Computed values

At the PET-OMAD-S (machine-learned potential) level, V$_{2}$Ir$_{3}$Ag [#123] shows a shear modulus (Hill average) of 86.67 GPa, a Young's modulus (Hill average) of 231.5 GPa, an elastic constant C11 of 405.5 GPa, an elastic constant C12 of 114.3 GPa, an elastic constant C13 of 191.9 GPa and an elastic constant C33 of 305.4 GPa.

At the LDA level, CrCoFe$_{6}$ [#139] (remark: doubtful) shows a density of states within about 0.2 eV of the Fermi level of 0.984 states/eV per atom, a spin polarisation near the Fermi level of -33.60 %, a shear modulus (Hill average) of 102.1 GPa, a Young's modulus (Hill average) of 269.7 GPa, a largest spin moment on one atom of 2.276 μB and a magnetocrystalline anisotropy (positive for an easy axis) of -0.003 meV/atom.

According to HSE06, AgIn3As2Te2 [P-4m2] (+1.5% shear strain between [001] and [100]) (remark: doubtful: the gap is so narrow that the bands may be crossed or inverted) has a calculated band gap of 0.10 eV.

According to AM05, TiCrIrZn [#216] (collinear uudd ordering) has a density of states within about 0.4 eV of the Fermi level of 0.666 states/eV per atom, a largest spin moment on one atom of 2.443 μB and an energy relative to the parallel start of 213.5 meV per Cr atom.

At the PBEsol+D3(BJ) level, CaK$_{2}$Se$_{2}$ [#164] ((10-10) in-plane biaxial strain of +1.6%) shows a calculated smallest direct gap of 1.999 eV.

According to WC, FeSi [Pm-3m] has a calculated band gap of 0.00 eV. In experiments on FeSi (cubic B20, P213), the band gap is 0.07 eV (single crystal, infrared reflectivity).

According to r2SCAN, RhLiZnGa [#6] (uniaxially strained by +2.25% along [001]) has a lattice constant a of 4.921 Å, a lattice constant b of 4.175 Å, a lattice constant c of 5.438 Å, a density of 7.340 g/cm³, a mean distance to the nearest neighbour of 2.471 Å and a shortest distance from Rh to its first shell of neighbours of 2.506 Å.

According to SevenNet-0 (machine-learned potential), Ti4IrAu [P4/mmm] has a shear modulus (Hill average) of 34.13 GPa, a Young's modulus (Hill average) of 95.56 GPa, an elastic constant C11 of 191.8 GPa, an elastic constant C12 of 145.9 GPa, an elastic constant C13 of 143.2 GPa and an elastic constant C33 of 185.1 GPa.